Computed values

Task: estimate the DD-r²SCANH result for ZnSiN2 in R3m (+2.25% shear strain between [1-100] and [0001]).
Answer: calculated band gap E_g 2.38 eV

Task: estimate the HISS result for Au2LuO6Sc in P2/m.
Answer: calculated band gap E_g 2.61 eV

Q: What does r²SCAN+rVV10 give for AsGe in I4mm?
A: The calculated band gap E_g is 0.00 eV.
As measured, AsGe (monoclinic layered, C2/m) has a band gap of 0.8 eV (single crystal, 77 K, scanning tunnelling spectroscopy).

Q: What does HISS give for NbCr2Si in Ama2?
A: The calculated band gap E_g is 0.00 eV.